K4Au2PBi [Amm2] (-2% uniaxial strain along [100]) was studied in PBEsol (remark: doubtful), where its m$_h$* (harmonic average over directions) equals 1.217 m_e.
Within AK13, C$_{30}$H$_{12}$O$_4$ [P$\bar{1}$] is found to have a computed energy gap of 1.59 eV. When C30H12O4 (P-1) is measured, the optical gap is 2.2 eV (film, UV-vis absorption onset).
CsMnO$_2$ [Fd$\bar{3}$m] was studied in PBEsol, where its formation energy from the elements equals -1.55 eV atom⁻¹.
Within PBEsol, vacancy-ordered double perovskite Cs2TeBr6 [Fm-3m] (+1.5% uniaxial strain along [001]) (remark: doubtful) is found to have a m$_h$* (harmonic average over directions) of 1.436 m_e.
Within PBEsol, Cs$_2$TiF$_2$Br$_4$ [C2/m] is found to have an average volume per atom of 31.4 Å3/atom.
YLuSb [P4/nmm] was studied in PET-MAD-S 1.6 (machine-learned potential), where its formation energy from the elements equals -0.93 eV atom⁻¹.
Ta$_2$IrAl$_5$ [C2/m] (+3.6% uniaxial strain along [010], other dimensions held) was studied in TASK, where its N(E) within ~0.2 eV of E$_F$ equals 0.449 states/eV per atom.
Within LC-ωPBE, Al$_6$SbAs$_5$ [R3] is found to have a computed min. direct gap of 6.679 eV.
Within MACE-MPA-0 (machine-learned potential), CoNi$_4$Al$_5$ [P3m1] is found to have an arithmetic mean of the Voigt and Reuss shear moduli of 56.83 GPa, a Young's modulus (Voigt–Reuss–Hill average) of 150.3 GPa, an elastic tensor component C$_{11}$ of 194.6 GPa, an elastic tensor component C$_{12}$ of 100.3 GPa, an elastic tensor component C$_{13}$ of 100.3 GPa and an elastic tensor component C$_{33}$ of 297.5 GPa.
Sc$_3$SiCP$_2$N [Pm] was studied in MGGAC, where its N(E) within ~0.2 eV of E$_F$ equals 0.043 states/eV per atom.
Zr$_3$NbMg$_2$C$_2$ [P3m1] (P3m1 order with 17% unlike pairs) was studied in PBEsol, where its average volume per atom equals 17.8 Å3/atom.
trizinc diantimonide [C2/m] (-1.2% biaxial strain in the (010) plane) was studied in r²SCAN, where its average volume per atom equals 24.9 Å3/atom.
Within r2SCAN+D3(BJ), Ti$_3$S$_2$Se$_2$Te$_2$ [P3m1] is found to have a N(E) within ~0.2 eV of E$_F$ of 0.326 states/eV per atom.
Ir$_3$PbB [R$\bar{3}$m] was studied in PBEsol, where its average volume per atom equals 14.6 Å3/atom.
Ba2La2O5 [P21/c] was studied in SCAN, where its energy at which optical absorption first reaches 10 per micrometre equals 4.840 eV, its reflectance (589 nm) equals 13.10 %, its refractive index at 589 nm equals 2.135, its optical constant k at λ = 589 nm equals 0.000, its refractive index at 193 nm equals 2.471 and its optical constant k at λ = 193 nm equals 1.202.
Sc$_2$ZrNiCu$_2$Al$_3$ [Amm2] was studied in HSE06, where its N(E) within ~0.2 eV of E$_F$ equals 0.374 states/eV per atom.
NbAg$_4$ [C2/m] was studied in BLYP (remark: doubtful: it includes the strain energy of another functional's geometry), where its formation energy from the elements equals 0.41 eV atom⁻¹.
Within PBEsol+D3(BJ), CsK$_5$P$_2$ [P3m1] is found to have a computed min. direct gap of 0.513 eV.
Within r²SCAN, NaLiTa$_2$S$_4$ [P$\bar{3}$m1] is found to have a bulk modulus B$_0$ of 90 GPa.
La$_4$PTe$_2$Se [P2/m] was studied in PBEsol, where its average volume per atom equals 29.7 Å3/atom.
Within AM05, In3BiTe2 [I4/mmm] is found to have a computed energy gap of 0.00 eV.
Within PBE0+SOC, PbAuF$_5$ [P$\bar{1}$] is found to have a computed min. direct gap of 3.112 eV, an arithmetic mean of the Voigt and Reuss shear moduli of 7.13 GPa, a Young's modulus (Voigt–Reuss–Hill average) of 17.24 GPa, a VRH Poisson's ratio of 0.209, a longitudinal wave velocity of the polycrystalline aggregate of 1.900 km s⁻¹ and a polycrystalline transverse sound velocity of 1.153 km s⁻¹.
SrCo$_3$ [R$\bar{3}$m] was studied in PET-OMat-S (machine-learned potential), where its formation energy from the elements equals 0.16 eV atom⁻¹.
Within PBEsol, Sr3Ca3As4N2 [P-62m] is found to have a formation energy from the elements of -0.78 eV atom⁻¹.